With r2SCAN, we obtain for hexagonal CaTe (#194) a mass density of 3.49 g/cm3, an energy above the convex hull of competing phases of 142 meV/atom and a cohesive energy per atom of 3.96 eV/atom. As measured, CaTe (B1, Fm-3m) has a density of 4.33 g/cm³. As measured, CaTe (Fm-3m) has a cohesive energy of 662 kJ/mol, or 3.43 eV per atom (heats of formation).
Calculations on monoclinic Ca$_{3}$PbS$_{4}$ (#12) with r2SCAN yield a mass density of 3.93 g/cm3, an energy above the convex hull of competing phases of 16 meV/atom and a cohesive energy per atom of 4.60 eV/atom.
Calculations on monoclinic K$_{2}$Cd$_{3}$Te$_{4}$ (#6) with r2SCAN+rVV10 yield a mass density of 4.92 g/cm3, an energy above the convex hull of competing phases of 0 meV/atom and a cohesive energy per atom of 2.56 eV/atom. Experiment gives K2Cd3Te4 (orthorhombic) a density of 4.93 g/cm³ (193 K, X-ray density).
With r2SCAN+rVV10, we obtain for rhombohedral CaH$_{3}$IO$_{6}$ (#146) a mass density of 3.52 g/cm3, an energy above the convex hull of competing phases of 58 meV/atom and a cohesive energy per atom of 3.74 eV/atom.
Calculations on rhombohedral La$_{3}$BiSe$_{3}$ (#161) with r2SCAN+rVV10 yield a mass density of 7.19 g/cm3, an energy above the convex hull of competing phases of 12 meV/atom and a cohesive energy per atom of 5.38 eV/atom.
Calculations on orthorhombic Na$_{5}$WSbSe$_{8}$ (#30) with r2SCAN+rVV10 yield a mass density of 4.30 g/cm3, an energy above the convex hull of competing phases of 34 meV/atom and a cohesive energy per atom of 3.38 eV/atom.
With r2SCAN, we obtain for monoclinic InSn$_{2}$(PO$_{4}$)$_{2}$F$_{5}$ (#14) a mass density of 4.03 g/cm3, an energy above the convex hull of competing phases of 17 meV/atom and a cohesive energy per atom of 4.77 eV/atom.
Calculations on orthorhombic GeV$_{2}$O$_{4}$(OH)$_{2}$ (#62) with r2SCAN+U yield a mass density of 4.23 g/cm3.
With r2SCAN, we obtain for trigonal Ti$_{9}$Si$_{2}$C$_{6}$ (#162) a mass density of 4.35 g/cm3, an energy above the convex hull of competing phases of 88 meV/atom, a cohesive energy per atom of 6.57 eV/atom and a DOS at the Fermi level of 0.24 per eV per atom.
With r2SCAN, we obtain for Y4Sb3O (P4/nmm) a mass density of 5.90 g/cm3, an energy above the convex hull of competing phases of 24 meV/atom, a cohesive energy per atom of 5.21 eV/atom and a DOS at the Fermi level of 0.21 per eV per atom.
Calculations on Ca2AlNbO6 (R3) with r2SCAN yield a mass density of 4.07 g/cm3, an energy above the convex hull of competing phases of 84 meV/atom and a cohesive energy per atom of 6.33 eV/atom.
Calculations on Ca4Lu2O7 (P-1) with r2SCAN yield a mass density of 5.56 g/cm3, an energy above the convex hull of competing phases of 67 meV/atom and a cohesive energy per atom of 6.24 eV/atom.
Calculations on MgBePtO4 (Pnma) with r2SCAN yield a mass density of 6.99 g/cm3, an energy above the convex hull of competing phases of 5 meV/atom and a cohesive energy per atom of 5.21 eV/atom.
With r2SCAN, we obtain for Y2Hf3 (Pbcm) a mass density of 8.79 g/cm3, an energy above the convex hull of competing phases of 39 meV/atom, a cohesive energy per atom of 5.43 eV/atom and a DOS at the Fermi level of 0.73 per eV per atom.
Calculations on ErY2CuO6 (P1) with r2SCAN yield a mass density of 6.60 g/cm3 and an energy above the convex hull of competing phases of 20 meV/atom.
With r2SCAN+U, we obtain for cubic SnV$_{2}$O$_{7}$ (#205) a mass density of 3.28 g/cm3 and an energy above the convex hull of competing phases of 2 meV/atom.
With r2SCAN, we obtain for A-type Y$_{2}$O$_{3}$ a mass density of 5.54 g/cm3 and a cohesive energy per atom of 7.17 eV/atom. Experiment gives Y2O3 (Ia-3) a cohesive energy of 7.21 eV per atom (with the zero-point motion left in, extrapolated to 0 K, from enthalpies of formation and atomisation). Experiment gives Y2O3 (cubic, Ia-3) a density of 5.031 g/cm³.
Calculations on ilmenite-type ZnMnO$_{3}$ with r2SCAN yield a mass density of 5.75 g/cm3, an energy above the convex hull of competing phases of 8 meV/atom and a cohesive energy per atom of 4.53 eV/atom.
Calculations on rhombohedral VF$_{3}$ (#167) with r2SCAN+U yield a mass density of 3.57 g/cm3 and an energy above the convex hull of competing phases of -127 meV/atom. Experimentally, VF3 (R-3c) has a density of 3.36 g/cm³ (293 K, pyknometry).
With r2SCAN+U, we obtain for triclinic Ni$_{19}$OsO$_{20}$ (#2) a mass density of 7.28 g/cm3, an energy above the convex hull of competing phases of 103 meV/atom and a DOS at the Fermi level of 0.12 per eV per atom.
With r2SCAN, we obtain for tetragonal Cu$_{8}$Si (#139) a mass density of 8.60 g/cm3, an energy above the convex hull of competing phases of 16 meV/atom, a cohesive energy per atom of 4.01 eV/atom and a DOS at the Fermi level of 0.28 per eV per atom.
With r2SCAN, we obtain for RaBa3Al8O16 (P-31m) a mass density of 4.48 g/cm3, an energy above the convex hull of competing phases of 12 meV/atom and a cohesive energy per atom of 6.23 eV/atom.
Calculations on triclinic Cs$_{5}$Cu$_{3}$Sn$_{2}$S$_{8}$ (#1) with r2SCAN+rVV10 yield a mass density of 4.07 g/cm3, an energy above the convex hull of competing phases of 62 meV/atom and a cohesive energy per atom of 3.57 eV/atom.
Calculations on TiIrGe (F-43m) with r2SCAN yield a mass density of 9.99 g/cm3, an energy above the convex hull of competing phases of 41 meV/atom, a cohesive energy per atom of 5.96 eV/atom and a DOS at the Fermi level of 0.96 per eV per atom.
With r2SCAN, we obtain for orthorhombic Zn$_{2}$AlO$_{2}$(BO$_{3}$) (#55) a mass density of 5.00 g/cm3, an energy above the convex hull of competing phases of 55 meV/atom and a cohesive energy per atom of 5.35 eV/atom.
With r2SCAN, we obtain for orthorhombic Sc$_{3}$CoPt$_{2}$ (#65) a mass density of 9.45 g/cm3, an energy above the convex hull of competing phases of 2 meV/atom, a cohesive energy per atom of 5.70 eV/atom and a DOS at the Fermi level of 0.42 per eV per atom.
Calculations on MnIn30SiAs32 (P-43m) with r2SCAN+rVV10 yield a mass density of 5.54 g/cm3, an energy above the convex hull of competing phases of 13 meV/atom, a cohesive energy per atom of 3.24 eV/atom and a DOS at the Fermi level of 0.00 per eV per atom.
Calculations on tetragonal NiIn$_{3}$ (#129) with r2SCAN yield a mass density of 7.75 g/cm3, an energy above the convex hull of competing phases of 22 meV/atom, a cohesive energy per atom of 3.09 eV/atom and a DOS at the Fermi level of 0.46 per eV per atom.
With r2SCAN, we obtain for rhombohedral RbHf$_{6}$N$_{7}$ (#160) a mass density of 11.65 g/cm3, an energy above the convex hull of competing phases of 33 meV/atom, a cohesive energy per atom of 6.91 eV/atom and a DOS at the Fermi level of 0.21 per eV per atom.
With r2SCAN+rVV10, we obtain for orthorhombic Li$_{2}$ZnSiTeSe$_{3}$ (#31) a mass density of 4.13 g/cm3, an energy above the convex hull of competing phases of 40 meV/atom and a cohesive energy per atom of 3.38 eV/atom.
With r2SCAN+rVV10, we obtain for monoclinic Ba$_{11}$Sb$_{4}$Te$_{5}$ (#9) a mass density of 5.16 g/cm3, an energy above the convex hull of competing phases of 81 meV/atom and a cohesive energy per atom of 4.07 eV/atom.
Calculations on monoclinic FeVW$_{4}$Se$_{12}$ (#6) with r2SCAN yield a mass density of 7.67 g/cm3, an energy above the convex hull of competing phases of 55 meV/atom and a cohesive energy per atom of 4.53 eV/atom.